First-principles data

## chalcopyrite As2GeMn, geometry optimized with r2SCAN
PBEsol with its own U and V results
spin moment of Mn: 4.35 μB

## tetragonal MnPt (P4/mmm)
r²SCANh results
spin moment of Mn: 4.23 μB
observed: ordered moment = 4.3 μB (for Mn, atomically ordered)

## tetragonal MnO4Pb2 (P-421c)
r²SCAN0 results
spin moment of Mn: 2.62 μB

## trigonal As2Mn2Zn (P-3m1)
DFT (PBE) results
spin moment of Mn: 3.30 μB

## h-HoMnO3
vdW-DF-cx results
remark: 4f moments left out
spin moment of Mn: 3.03 μB
observed: ordered moment = 3.1 μB (for Mn, 2 K, neutron powder diffraction)

## B1 MnO
optB88-vdW results
spin moment of Mn: 4.03 μB
observed: ordered moment = 5 μB (for Mn, neutron diffraction)

## Mn5O12Si3 garnet
DFT (LDA) results
spin moment of Mn: 4.15 μB

## tetragonal BaMn2P2 (I4/mmm)
DFT (r2SCAN) results
spin moment of Mn: 3.70 μB
observed: ordered moment = 4.2 μB (ThCr2Si2-type tetragonal, powder, for Mn, neutron diffraction)

## hexagonal BaMnO3 (P63mc)
DFT (PBEsol) results
spin moment of Mn: 2.10 μB
observed: BaMnO3 (hexagonal, P63/mmc): ordered moment = 3 μB (for Mn, 1.8 K)

## full-Heusler MnRu2Si
DFT (r2SCAN) results
spin moment of Mn: 3.29 μB

## iseite (Mn2Mo3O8)
DFT (LDA) results
spin moment of Mn: 3.63 μB
spin moment of Mo: 0.03 μB
observed: ordered moment = 4.3 μB (for Mn, 4.2 K, neutron powder diffraction)

## tetragonal Mn3O8Ta2 (I41/a)
HSE06+D3 results
remark: D3 may have made this false
spin moment of Mn: 4.26 μB